formula	symmetry	functional	remark	net magnetic moment μ [μB per atom]	measured
covellite CuS	P63/mmc	PBE0	-	0.0	-
V6O13	C2/m	r²SCAN0	-	0.2	-
Ba2CuTeO6	C2/m, monoclinic	revPBE	it relaxed far from the starting structure; in its own antiferromagnetic order	0.0	-
B2 YIr	-	HSE06+D3	in its own antiferromagnetic order	0.0	-
ZrAu2	I4/mmm, tetragonal	vdW-DF3-opt2	-	0.0	-
Cs2KMnF6	Fm-3m	vdW-DF2	-	0.4	-
Cr2(SO4)3	R-3, rhombohedral	B3LYP	in its own antiferromagnetic order	0.0	-
CoB	Pnma	revTPSS	-	0.0	-
Ba4Ru3O10	Cmce	rVV10	in its own antiferromagnetic order	0.0	-
Mn5Si3O12 garnet	-	r²SCAN+D4	-	1.1	-
L21 Ru2MnGa	-	vdW-DF2	in its own antiferromagnetic order	0.0	-
trippkeite CuAs2O4	-	vdW-DF-cx	-	0.1	saturation moment per atom 0.15 μB (tetragonal trippkeite (schafarzikite type), 1.85 K, SQUID magnetization)
orthorhombic YFeO3	Pnma	PBE+D3	in its own antiferromagnetic order	0.0	-
γ-TiAl	P4/mmm	rev-vdW-DF2	-	0.0	-
L12 Mn3Ir	-	optB88-vdW	-	0.4	-
KFeO2	Pbca, orthorhombic	rVV10	in its own antiferromagnetic order	0.0	-